First-principles data

When TiCo (Pm-3m) (ε$_{biax}$ = +1.5% in the (001) plane) is calculated with DFT (PBEsol) (remark: without LO-TO splitting), the maximum zone-center phonon frequency (no LO-TO splitting) is 228 cm⁻¹.
In the lab, Si0.5Ge0.5 (diamond-type random alloy, Fd-3m) shows a highest zone-centre phonon of 490 cm⁻¹ (film, 300 K, Raman scattering). We ran PET-MAD-S 1.6 (machine-learned potential) on SiGe (R-3m) (+3% strain along the [11-20] axis, no transverse cell relaxation) (remark: without LO-TO splitting) and found that its maximum zone-center phonon frequency (no LO-TO splitting) is 476 cm⁻¹.
When unstrained GaSb (zinc blende, F-43m) is measured, the highest zone-centre phonon is 225.6 cm⁻¹ (Raman scattering). We ran DFT (PBEsol) on zinc-blende gallium antimonide (+3% strain along the [111] axis, no transverse cell relaxation) (remark: without LO-TO splitting) and found that its maximum zone-center phonon frequency (no LO-TO splitting) is 212 cm⁻¹.
Experiment gives unstrained PbTiO3 (tetragonal, P4mm) a highest zone-centre phonon of 794 cm⁻¹ (single crystal, A1(LO3) mode, Raman). We ran DFT (PBE) on PbTiO3 (R3m) (on the lattice of BaTiO3) (remark: without LO-TO splitting) and found that its maximum zone-center phonon frequency (no LO-TO splitting) is 572 cm⁻¹.
When WPdGe (P-62m) is calculated with MACE-MPA-0 (machine-learned potential) (remark: without LO-TO splitting), the maximum zone-center phonon frequency (no LO-TO splitting) is 262 cm⁻¹.
Measurements on LiNbO3 (R-3) at ambient pressure find a highest zone-centre phonon of 738 cm⁻¹ (powder, Raman scattering). When ilmenite-type lithium niobate (R-3) (at a pressure of 12 GPa) is calculated with WC (remark: without LO-TO splitting), the maximum zone-center phonon frequency (no LO-TO splitting) is 796 cm⁻¹.
When TaAg (P4/nmm) is calculated with PET-OMAD-S (machine-learned potential) (remark: without LO-TO splitting), the maximum zone-center phonon frequency (no LO-TO splitting) is 166 cm⁻¹.
As measured, unstrained HfO2 (P21/c) has a highest zone-centre phonon of 773 cm⁻¹ (Raman scattering). We ran DFT (PBEsol) on o-hafnium oxide (Pca2$_{1}$) (+2% strain along the [100] axis, no transverse cell relaxation) (remark: without LO-TO splitting) and found that its maximum zone-center phonon frequency (no LO-TO splitting) is 724 cm⁻¹.
We ran SevenNet-l3i5 (machine-learned potential) on Ge$_{3}$Si$_{3}$N$_{8}$ (R3) (remark: without LO-TO splitting) and found that its maximum zone-center phonon frequency (no LO-TO splitting) is 891 cm⁻¹.
We ran rVV10 on Ga$_{2}$NBr (P3m1) (remark: without LO-TO splitting) and found that its maximum zone-center phonon frequency (no LO-TO splitting) is 586 cm⁻¹.
In experiments on unstrained SrF2 (fluorite, Fm-3m), the highest zone-centre phonon is 383 cm⁻¹ (300 K). When fluorite-type strontium fluoride (+2.4% biaxial strain in (110), no Poisson relaxation) is calculated with DFT (PBEsol) (remark: without LO-TO splitting), the maximum zone-center phonon frequency (no LO-TO splitting) is 270 cm⁻¹.
We ran MACE-MPA-0 (machine-learned potential) on SnSiC2 (P-4m2) (+1.5% biaxial strain in the (110) plane) (remark: without LO-TO splitting) and found that its maximum zone-center phonon frequency (no LO-TO splitting) is 623 cm⁻¹.